Computed values

Q: What does DFT (PBE) give for MnCo2Pd in P4mm, #99 (+1% [110] uniaxial strain)?
A: The DOS within ~0.2 eV of EF is 0.719 states/eV per atom, the mean magnitude of the group velocity on the Fermi surface is 3.028 10⁵ m/s, the spin polarization ratio near the Fermi energy is -50.06 % and the maximum local spin moment is 3.439 μ_B.

Experimentally, Lu2O3 (Ia-3) has a band gap of 5.5 eV.
Task: estimate the PBEsol+D3(BJ) result for lutetium(III) oxide in R3m, #160.
Answer: theoretical minimum vertical band gap 2.582 eV

Task: estimate the Stillinger-Weber (force field) result for Hg2SSe in P63mc.
Answer: atomic volume 26.6 Å^3/atom

Experimentally, BaH2 (Pnma) has a volume of 18.54 Å³/atom (diffraction).
Q: What does DFT (PBE) give for barium dihydride in Pnma, #62?
A: The atomic volume is 18.6 Å^3/atom.

Q: What does DFT (PBEsol) give for ordered Sn0.5Ge0.5O2 in Cmmm, #65?
A: The hole effective mass mh* harmonically averaged over directions is 1.392 m_0.

Task: estimate the DFT (PBE) result for a 2D form of ZrSn2S6.
Answer: EA 5.85 eV

Q: What does MACE-MPA-0 (machine-learned potential) give for In5GaN6 in Cm, #8 (+0.8% [001] uniaxial strain)?
A: The strain energy per atom is 0.423 meV/atom and the σ (uniaxial, tension positive) is 1.112 GPa.

Q: What does SevenNet-0 (machine-learned potential) give for CuZr in Pm-3m, #221 (-1% [110] uniaxial strain)?
A: The strain energy per atom is 0.205 meV/atom and the σ (uniaxial, tension positive) is -0.374 GPa.

Q: What does DFT (PBEsol) give for ordered Hf0.25Zr0.5Ti0.25O2 in Cmm2, #35 (+1.6% equibiaxial strain in (001))?
A: The theoretical minimum vertical band gap is 2.550 eV.

Q: What does DFT (PBEsol) give for LiLaW2S8 in I-4, #82?
A: The atomic volume is 23.1 Å^3/atom.

Q: What does PW91 give for Cs4IrPtF12 in P-3m1, #164 (remark: doubtful: it includes the strain energy of another functional's geometry)?
A: The formation energy from the elements is -2.38 eV/atom.

Q: What does PET-OMat-S (machine-learned potential) give for WSiC2 in P3m1, #156?
A: The formation energy from the elements is 0.17 eV/atom.

Task: estimate the DFT (PBE) result for V5B2Si in I4/mcm, #140.
Answer: magnetic moment per atom 0.00 μ_B/atom

Task: estimate the MACE-MPA-0 (machine-learned potential) result for ordered W0.5Mo0.5N in P-3m1, #164.
Answer: shear modulus (VRH average) 221.3 GPa, polycrystalline Young's modulus (Hill) 570.6 GPa, elastic constant C11 727.0 GPa, elastic constant C12 348.8 GPa, elastic constant C13 242.9 GPa and elastic constant C33 938.2 GPa

Q: What does HSEsol give for Li2TiWO6 in R3, #146?
A: The theoretical band gap is 4.27 eV.

Task: estimate the rVV10 result for HfSi3C2Ge2 in P3m1, #156.
Answer: DOS within ~0.2 eV of EF 0.326 states/eV per atom